When Nb₄Ta₂C₃ (space group P3̄m1) (-0.75% [11̄00] uniaxial strain) is calculated with rev-vdW-DF2, the computed band gap is 0.00 eV.
When 2H-silicon is calculated with HSE06, the computed band gap is 0.98 eV. When Si (P63/mmc) is measured, the band gap is 1.2 eV (4-layer polytype, optical transmission).
We ran PBE on Bi₃SbPO₄Cl (space group Cm) (biaxially strained by -1.2% in the (001) plane) and found that its computed band gap is 0.99 eV.
When GaAuCl₄ (space group C2/m) (at 3 gigapascals) is calculated with HSE06@PBE, the computed band gap is 3.23 eV.